Calculated properties

ordered W0.25Mo0.75 (space group P2/m, #10); SevenNet-l3i5 (machine-learned potential); bulk modulus K 280 GPa
scheelite-type MoO4Sr; PET-OMAD-S (machine-learned potential); G_Hill 32.40 GPa; E_VRH 84.08 GPa; c11 115.9 GPa; c12 60.47 GPa; c13 43.88 GPa; c33 100.1 GPa [expt.: shear modulus 36.37 GPa (298 K, Hill average from single-crystal elastic constants, ultrasonic pulse), Young's modulus 87 GPa, C11 115.46 GPa (single crystal), C12 62 GPa (ultrasound velocities), C13 48 GPa (tetragonal, single crystal, 298 K), C33 104 GPa (ultrasound velocities)]
C2HfNTi2 (space group I4mm, #107); PBEsol; E_f -1.2 eV atom⁻¹
AlNi2Ti (space group Fm-3m, #225); RPBE; average DOS within approximately ±0.2 eV of the Fermi level 0.887 states/eV per atom; average Fermi velocity 2.965 10⁵ m/s
ordered LiZnAs0.75P0.25 (space group P-43m, #215); PBEsol; ρ 4.568 g/cm3; ⟨d_NN⟩ 2.501 Å; cell parameter a 5.830 Å; mean nearest-neighbour (NN) distance of phosphorus for a coordination number of 8 2.491 Å; mean nearest-neighbour (NN) distance of arsenic for a coordination number of 8 2.535 Å
rock-salt NZr, at 16 GPa; optB88-vdW; volume per atom 11 Å³ per atom [expt.: NZr (Fm-3m) at ambient pressure: volume 11.99 Å³/atom (diffraction)]
LaZn (space group Pm-3m); PBEsol; bulk modulus K 53 GPa
wurtzite ZnS (space group P63mc), +1.5% biaxial strain in the (0001) plane; PBEsol; c33 140.5 GPa; c44 28.90 GPa; elastic strain energy 3.307 meV/atom; ⟨σ_∥⟩ (tension positive) 2.279 GPa; Poisson's ratio from the Hill-averaged bulk and shear moduli 0.299; v_L (polycrystal) 5.331 km/s [expt.: unstrained ZnS (P63mc): C33 140 GPa (single crystal, ultrasonic), C44 28.6 GPa, Poisson's ratio 0.31 (single crystal); unstrained ZnS (sphalerite, F-43m): longitudinal speed of sound 5.38 km/s (isotropic polycrystalline average)]
Ga3Zr (space group I4/mmm, #139), on the lattice of TiGa3; PBE; theoretical VBM–CBM gap 0.0 eV
BeTe (space group F-43m), at 6 GPa; PET-OMAD-S (machine-learned potential); G_Hill 41.72 GPa; E_VRH 107.0 GPa; c11 119.6 GPa; c12 63.20 GPa; c44 54.27 GPa; Poisson's ratio from the Hill-averaged bulk and shear moduli 0.282 [expt.: BeTe (F-43m): C11 89 GPa (film, Raman frequencies of folded acoustic phonons)]
α-Li2O; PET-OMAD-S+D3(BJ) (machine-learned potential); volume per atom 8 Å³ per atom [expt.: volume 8.26 Å³/atom (diffraction)]
cubic AsB, +3% biaxial strain in the (001) plane; PBE+D4; conduction-band effective mass 0.30 mₑ
HNa (space group Fm-3m, #225); PBEsol; bulk modulus K 24 GPa [expt.: bulk modulus 19 GPa (NaCl)]
WC-type MoP, -1.5% uniaxial strain along [1-100]; PBEsol; bulk resistivity at room temperature 10 μΩ cm
delafossite AgInO2 (space group R-3m, #166), +0.5% biaxial strain in the (0001) plane; PBEsol; G_Hill 31.59 GPa; E_VRH 87.23 GPa; c11 168.6 GPa; c12 71.06 GPa; c13 88.73 GPa
CHfN2Zr2 (space group P3m1, #156); r2SCAN; phonon resistivity ρ_ph perpendicular to c at T = 300 K 15.82 μΩ cm; phonon resistivity ρ_ph parallel to c at T = 300 K 16.30 μΩ cm; EPC constant λ 0.650; average distance an electron travels between collisions at 300 K 6.021 nm
GeHf2 (space group I4/mcm, #140), +1.5% biaxial strain in the (001) plane, other dimensions held; PBEsol; ρλ along the c-axis 10.34 10⁻¹⁶ Ω m²; elastic strain energy 8.899 meV/atom; ⟨σ_∥⟩ (tension positive) 4.826 GPa
Au2S (space group Pn-3m, #224), at 1 GPa; PBEsol; conduction-band effective mass 0.18 mₑ
Ti3W5 (space group R32, #155); r2SCAN; c33 271.8 GPa; c44 65.31 GPa; Poisson's ratio from the Hill-averaged bulk and shear moduli 0.408; v_L (polycrystal) 4.598 km/s; polycrystalline shear wave velocity 1.812 km/s; Debye temperature from elastic constants 241.8 K
6H-SiC (space group P63mc), started as P63mc (form 1); PBEsol; cell parameter a 3.081 Å; lattice parameter c 15.12 Å; ρ 3.216 g/cm3; ⟨d_NN⟩ 1.886 Å; minimum distance from Si to any other atom 1.885 Å [expt.: a = 3.073, c = 15.07 Å (α, hexagonal), density 3.21 g/cm³ (6H)]
D03 AlCu3, +2.4% biaxial strain in the (001) plane; PBEsol; ρ 7.499 g/cm3; ⟨d_NN⟩ 2.504 Å; shortest Cu–neighbor distance in the first coordination shell 2.504 Å; maximum distance from Cu to its first-shell neighbors 2.504 Å; strain perpendicular to the (001) plane -4.197 %
S2V3 (space group R32, #155); PET-OMat-S (machine-learned potential); volume per atom 14 Å³ per atom
KNa (space group Pm-3m); PBE; average DOS within approximately ±0.4 eV of the Fermi level 0.606 states/eV per atom; G_Hill 2.05 GPa; E_VRH 5.43 GPa; ΔH_mix from the Im-3m end members Na and K 18.36 meV/atom; Poisson's ratio from the Hill-averaged bulk and shear moduli 0.321; v_L (polycrystal) 2.852 km/s
BInPSb (space group R3m, #160), +3% biaxial strain in the (0001) plane; PBEsol; cell parameter a 4.016 Å; lattice parameter c 19.35 Å; ρ 5.131 g/cm3; ⟨d_NN⟩ 2.211 Å; shortest P–neighbor distance in the first coordination shell 1.952 Å; maximum distance from P to its first-shell neighbors 1.952 Å
CrB-type CaSi, +1.6% biaxial strain in the (001) plane; r2SCAN; lowest zone-center optical phonon frequency (negative if imaginary) 137.9 cm^-1; EPC constant λ 0.268; average distance an electron travels between collisions at 300 K 8.805 nm
AlAs2Ga2Sb (space group I-4m2, #119); PBEsol; c33 95.00 GPa; c44 46.15 GPa; Poisson's ratio from the Hill-averaged bulk and shear moduli 0.256; hardness (Vickers, empirical estimate) 5.564 GPa; v_L (polycrystal) 4.782 km/s; polycrystalline shear wave velocity 2.738 km/s
rock-salt ClNa (space group Fm-3m, #225), -0.75% biaxial strain in the (001) plane; PBEsol; theoretical VBM–CBM gap 5.1 eV [expt.: unstrained ClNa (ClNa structure, Fm-3m): band gap 8.5 eV (approximate value)]
NbMo2CN2 (space group P-6m2); r2SCAN (remark: without LO-TO splitting); ω_max(Γ) 673 cm^-1
MoTaTi (space group P3m1, #156); PET-OMat-S (machine-learned potential); lowest zone-center optical phonon frequency (negative if imaginary) 159.9 cm^-1
AlLa (space group Cmcm, #63), on the lattice of LaGa; PBEsol; theoretical VBM–CBM gap 0.0 eV
rutile O2Ru, +2% biaxial strain in the (001) plane; PBEsol; volume per atom 11 Å³ per atom [expt.: unstrained O2Ru (P42/mnm): volume 10.45 Å³/atom (diffraction)]
rock-salt LaS (space group Fm-3m, #225); PBEsol+D3(BJ); Debye temperature from elastic constants 322.5 K [expt.: Debye temperature 276 K (NaCl type, calorimetric, from specific heat at helium temperatures)]